Calculated properties

Cs2YGaBr6 (cesium yttrium gallium bromide) in No. 14 | r2SCAN+rVV10 shifted to the HSE06 gap | long-wavelength refractive index: 1.87 | ε∞: 3.51 | refractive index n (λ = 589 nm): 1.93 | zero-frequency electronic birefringence Δn(0): 0.004 | refractive-index anisotropy at 589 nm: 0.004 | Abbe number: 20
Mg-In-Sn compound MgInSn in No. 10 | r²SCAN | unscreened Drude plasma frequency ħω_p: 8.33 eV | lowest principal unscreened plasma frequency: 7.56 eV | lowest plasmon frequency: 12.30 eV | Q_LSP (−ε′/ε″) at 633 nm: 2.2 | αs (opaque sample): 13 % | luminous transmittance of a 10 nm thick film: 19 %
Sr2HfNbO6 (strontium hafnium niobium oxide) in No. 12 | r²SCAN | mean Bader charge on strontium atoms: 1.62 e | mean Bader charge on hafnium atoms: 2.59 e | mean Bader charge on niobium atoms: 2.56 e | mean Bader charge on oxygen atoms: -1.40 e
CaLa2Cu9 in R-3m | r²SCAN | spectral width of the indefinite-permittivity range: 0.00 eV | average interband ε₂ between 800 and 2500 nm: 61
Ba2InMoO6 (barium indium molybdenum oxide) in No. 139 | r2SCAN+U | atomic volume: 14.2 Å³/atom
Te in P63mc | HSE | computed Eg (direct): 0.37 eV | bandgap calculated with spin–orbit coupling (SOC): 0.18 eV | computed lowest direct energy gap with spin–orbit effects: 0.21 eV; vs measured: Te (P3121): band gap = 0.33 eV (298 K); Te (P3221): band gap = 0.33 eV
CoMn2SiO4 in No. 8 | r2SCAN+U | single-crystal elastic constant C46: -11.7 GPa
C16H12FeN8 in No. 15 | r2SCAN+rVV10 | atomic volume: 10.7 Å³/atom